| compound | symmetry | system | measured | theory | remark | mean atomic volume [A^3/atom] |
|---|---|---|---|---|---|---|
| SnSi3C4 | P-43m | - | - | PET-MAD-S 1.6 (machine-learned potential) | - | 11.7 |
| Na₂TaNbO₆ | #25 | at 6 GPa | - | LAK | - | 12.4 |
| Fe₂PtMn | #139 | - | - | DFT (PBE) | not the ground state | 13.5 |
| Ga₆TeS₂Se₃ | #150 | -1.2% biaxial strain in the (0001) plane | - | PBE+D3(BJ) | - | 24.2 |
| diamond-cubic Ge | - | - | volume = 22.63 Å³/atom (298 K, diffraction) | GFN1-xTB (tight binding) | - | 24.4 |
| CoAuNi₂Ge₄ | #6 | - | - | MACE-MPA-0 (machine-learned potential) | - | 14.8 |
| tetragonal BaTiO3 | P4mm | - | volume = 12.86 Å³/atom (diffraction) | DFT-LDA | - | 12.4 |
| In2AlBN4 | Cm | - | - | DFT (PBE) | - | 11.8 |
| BiSbSe₃ | #12 | - | - | PBE+D3(BJ) | - | 26.6 |
| Ni₃Ag₃Sn₂ | #6 | - | - | PET-OMat-S (machine-learned potential) | - | 16.1 |
| rock-salt SrTe | Fm-3m | +1.5% biaxial strain in the (001) plane | - | SCAN | - | 38.6 |
| CuPt-ordered InGaSb2 | R3m | -1% uniaxial strain along [11-20] | - | DFT (PBEsol) | - | 31.4 |